Q: What does PBE+U give for K2NiO7P2 in P2_12_12?
A: The magnetic moment is 0.0 μB/atom.

Q: What does DFT (PBEsol) give for TiCu3O4 in P2/m?
A: The volume is 11 Å³/atom.

Q: What does DFT-LDA give for Ti2NbCo8Cu in Pmm2 (+2% biaxial strain in the (001) plane, other dimensions held)?
A: The density of states within about 0.4 eV of the Fermi level is 1.442 states/eV per atom.

Q: What does DFT (PBEsol) give for Na3Fe3PtO8 in R-3m (on the lattice of Na3Fe3NiO8)?
A: The magnetic moment is 0.2 μB/atom.

Q: What does DFT (PBE) give for L21 AlFe2Nb?
A: The bulk modulus is 212 GPa.

Q: What does DFT-LDA give for a sheet of Pb3GeSe4 (remark: doubtful)?
A: The electron affinity is 3.3 eV.

Task: estimate the non-SCC DFTB+LJ (tight binding) result for a freestanding sheet of molybdenum disulfide (MoS2) (+1.5% uniaxial strain along the shortest lattice vector).
Answer: energy relative to the unstrained cell 3.016 meV/atom and uniaxial stress, positive in tension 2.059 N/m

Q: What does PBE+U give for AuFeV2O8 (gold iron vanadium oxide) in P2_1/m?
A: The largest spin moment on one atom is 4.260 μB.

Q: What does SevenNet-l3i5+D3(BJ) (machine-learned potential) give for niobium pentoxide (Nb2O5) in P2/m?
A: The volume is 14 Å³/atom.
As measured, Nb2O5 (C2/c) has a volume of 11.91 Å³/atom (diffraction).

Task: estimate the GLLB-SC result for α-gallium oxide (at 15 GPa).
Answer: calculated band gap 5.7 eV
In the lab, Ga2O3 (α, corundum, R-3c) at ambient pressure shows a band gap of 5.1 eV.

Task: estimate the optB88-vdW result for W2Se3S in Cm (+3% biaxial strain in the (100) plane).
Answer: hole mass (harmonic mean over directions) 0.716 m_e, energy relative to the unstrained cell 25.17 meV/atom and mean in-plane stress, positive in tension 6.238 GPa

Task: estimate the DFT (PBEsol) result for ZrTaSi2 in P4/mmm.
Answer: elastic constant C13 39.68 GPa, elastic constant C33 361.5 GPa, elastic constant C44 27.90 GPa, Poisson's ratio (Hill average) 0.320, longitudinal speed of sound in a polycrystal 5.381 km/s and transverse speed of sound in a polycrystal 2.769 km/s

Task: estimate the PET-MAD-S 1.6 (machine-learned potential) result for Ti3NiSi4 (titanium nickel silicide) in Pmc2_1 ((001)-plane biaxial strain: +1%, cell clamped out of plane).
Answer: energy relative to the unstrained cell 2.846 meV/atom and mean in-plane stress, positive in tension 3.102 GPa

Task: estimate the MACE-MPA-0 (machine-learned potential) result for HfPbCSn in P3m1.
Answer: formation energy 0.7 eV/atom

Task: estimate the PBE+D3(BJ) result for Ga2TeSe in P3m1 (+1.6% biaxial strain in the (0001) plane, other dimensions held).
Answer: mean distance to the nearest neighbour 2.531 Å, shortest distance from Se to its first shell of neighbours 2.549 Å and longest distance from Se to its first shell of neighbours 2.549 Å

Task: estimate the SevenNet-l3i5+D3(BJ) (machine-learned potential) result for Nb2ZrTiO8 in P-42m.
Answer: lowest optical phonon at the zone centre (negative if imaginary) 76.95 cm⁻¹

Q: What does DFT (PBE) give for YSc2InN4 in P2/m (-0.5% uniaxial strain along [001]) (remark: without LO-TO splitting)?
A: The highest zone-center phonon is 597 cm-1.

Task: estimate the PET-OMAD-S (machine-learned potential) result for Ru2Rh in Cmcm (-1% biaxial strain in the (100) plane).
Answer: energy relative to the unstrained cell 5.446 meV/atom and mean in-plane stress, positive in tension -6.667 GPa

Q: What does DFT (PBEsol) give for Lu2ZnS4 (lutetium zinc sulfide) in Fd-3m?
A: The density is 5.922 g/cm³, the mean distance to the nearest neighbour is 2.441 Å, the lattice constant a is 10.68 Å and the mean distance from the Zn site to its 4 nearest neighbours is 2.360 Å.

Task: estimate the DFT (PBE) result for SrCdF4 (strontium cadmium fluoride) in P4/mmm.
Answer: electron effective mass 0.51 m_e

Task: estimate the PBE0@PBE result for demicheleite-(I) (BiSI) in Pnma.
Answer: calculated band gap 3.1 eV
In experiments on BiSI (Pnma), the band gap is 1.51 eV (powder, diffuse reflectance).

Task: estimate the DFT (PBE) result for intermetallic LiIr in P-6m2 (under +4.5% shear between [0001] and [11-20]) (remark: doubtful).
Answer: mean Fermi velocity 4.823 10⁵ m/s

Q: What does MS2 give for chromium antimonide (CrSb) in Cmcm?
A: The density of states within about 0.4 eV of the Fermi level is 0.505 states/eV per atom, the spin polarisation near the Fermi level is 36.74 % and the largest spin moment on one atom is 2.991 μB.
Experimentally, CrSb (hexagonal, P63/mmc) has an ordered moment of 2.7 μB (for Cr, neutron diffraction).

Q: What does rev-vdW-DF2 give for germanium carbide (GeC) in P6_3/mmc (remark: without LO-TO splitting)?
A: The highest zone-center phonon is 844 cm-1.

Q: What does DFT (PBE) give for Fe3SSe2 in P3m1 (lattice fixed to that of Cu3SSe2)?
A: The density of states within about 0.4 eV of the Fermi level is 1.072 states/eV per atom, the spin polarisation near the Fermi level is -42.45 % and the largest spin moment on one atom is 3.039 μB.

Task: estimate the MACE-MPA-0 (machine-learned potential) result for SrCuN (strontium copper nitride) in P6_3/mmc.
Answer: lowest optical phonon at the zone centre (negative if imaginary) 83.66 cm⁻¹

Q: What does GFN1-xTB (tight binding) give for ordered Hf0.25Ti0.75O2 in Cmmm (biaxially strained by +3% in the (100) plane)?
A: The hole mass (harmonic mean over directions) is 0.922 m_e, the energy relative to the unstrained cell is 15.82 meV/atom and the mean in-plane stress, positive in tension is 8.158 GPa.

Q: What does DFT (PBEsol) give for LaScAl2O6 (lanthanum scandium aluminum oxide) in Imm2?
A: The volume is 10 Å³/atom.

Q: What does MEAM (force field) give for intermetallic MnCoNi in P3m1 (remark: without LO-TO splitting)?
A: The highest zone-center phonon is 255 cm-1.

Q: What does AM05 give for vacancy-ordered double perovskite Rb2SnCl6 in Fm-3m (+3% uniaxial strain along [110], other dimensions held) (remark: doubtful)?
A: The hole mass (harmonic mean over directions) is 1.747 m_e.

Task: estimate the RPBE result for Pb2ZrHfO6 in P4mm.
Answer: calculated band gap 2.3 eV

Q: What does DFT (PBE) give for LaPtSb (lanthanum platinum antimonide) in P-6m2?
A: The formation energy is -1.2 eV/atom.